Computed values

According to r2SCAN+U, an upper bound, rhombohedral Ti₂FeLiO₆ in R3, no. 146 has a polar well depth of 42.4 meV atom⁻¹ and a barrier height ΔE for switching the polarization from +P to −P of 85.1 meV atom⁻¹.
At the Boltzmann equation in r2SCAN level, Ce2CdN2Se2 in P42/nmc shows a proportion of κL due to wave-like phonon tunnelling at 300 K (Boltzmann equation, r2SCAN) of 2.34 %, a r2SCAN Boltzmann-transport lattice thermal conductivity anisotropy (highest/lowest direction) at 300 K of 3.80, a κ_lat along the lowest-conductivity axis (T = 300 K, BTE, r²SCAN) of 1.87 W/m·K, a mean relative phonon linewidth at 300 K (BTE, r2SCAN) of 1.79 % and a κl,avg (300 K, phonon BTE, r2SCAN) of 5.36 W/m·K.
At the r2SCAN meta-GGA level, Zn3MoO6 in R3 shows a magnetization M of 0.00 μ_B/atom.
According to r2SCAN meta-GGA, monoclinic WRb₂O₂F₄ in Cm, no. 8 has an E_f of -2.89 eV/atom.
At the fully quasi-harmonic phonons in HSE06 (with r2SCAN's k-mesh correction) level, hexagonal Mg₄P₆N₁₂Te in P6₃mc, no. 186 shows a HSE06 fully quasi-harmonic mean linear CTE at 300 K of 1.5 ppm/K.
At the r2SCAN+U level, orthorhombic Co₂CdBa₃O₆ in Pnma, no. 62 shows a maximum local moment m_max of 2.44 μ_B, a saturation magnetization of 0.00 T and an energy advantage of parallel spin alignment over the best alternative arrangement of -54 meV per magnetic atom.
At the Boltzmann equation in r2SCAN+U level, tetragonal CuCsO in I4/mmm, no. 139 (temperature: 300) shows a mean phonon thermal conductivity κph at 300 K calculated using r2SCAN with a Hubbard U correction of 1.23 W/m·K, a lowest directional κL at 300 K (r2SCAN+U, phonon BTE) of 1.18 W/m·K, a κL,max/κL,min at 300 K from the r²SCAN+U phonon BTE of 1.12, a mean relative phonon linewidth at 300 K (BTE, r2SCAN+U) of 4.30 % and a wave-like tunneling fraction of the lattice thermal conductivity at 300 K from the Boltzmann transport equation with r2SCAN+U of 12.00 %.
At the HSE06 hybrid DFT level, monoclinic Cd₂Hg₂GeS₆ in Cc, no. 9 shows a calculated lowest direct bandgap of 1.79 eV.
At the DFT (PBEsol) level, the (0001) facet of trigonal Be₅Ni₄Si₂ in P3̄m1, no. 164 (treated as non-magnetic) shows a surface energy per unit area of 1.82 J m-2.
According to HSE06 hybrid DFT, rhombohedral Ga₄ZnON₄ in R3m, no. 160 has a calculated band gap Eg of 2.58 eV.
According to HSE06 hybrid DFT, Bi2ZnTiO6 in R3 has a magnetization M of 0.00 μ_B/atom.
At the r2SCAN meta-GGA level, tetragonal AlBe₂LiS₄ in I4̄2m, no. 121 shows a crystal density of 2.23 g/cm^3 and a cohesive energy (E_coh) of 4.36 eV/atom.
Experimentally, GaLaBaO4 (P212121) has a volume of 15.42 Å³/atom (diffraction). At the r2SCAN, at 300 K with vibrations level, orthorhombic GaLaBaO₄ in P2₁2₁2₁, no. 19 shows a r2SCAN volume at 300 K including vibrational effects of 15.55 Å^3/atom.
According to r2SCAN+rVV10, monoclinic CuTlSe₄ in P2₁/c, no. 14 has a κph,a (300 K, r2SCAN BTE) of 0.29 W/m·K, a r2SCAN lattice thermal conductivity κL in the b direction at 300 K from the phonon Boltzmann equation of 0.54 W/m·K, a c-axis κ_lat at 300 K from first-principles Boltzmann transport (r²SCAN) of 0.26 W/m·K, a phonon mean free path at 50% cumulative lattice thermal conductivity at 300 K (BTE, r2SCAN) of 6.3 nm, an isotopically pure average lattice thermal conductivity at 300 K (r2SCAN, BTE) of 0.37 W/m·K and a fractional four-phonon contribution to the inverse lifetime of heat-carrying phonons at 300 K from Boltzmann transport theory at the r2SCAN level of 21.0 %.
At the r2SCAN meta-GGA level, the (21̄1̄3) facet of rhombohedral ReZr₈ in R3̄, no. 148 shows a surface energy per unit area of 1.72 J m-2.
At the r2SCAN+U level, monoclinic HfNiNa₂O₄ in P2/c, no. 13 shows a calculated lowest direct bandgap of 4.15 eV.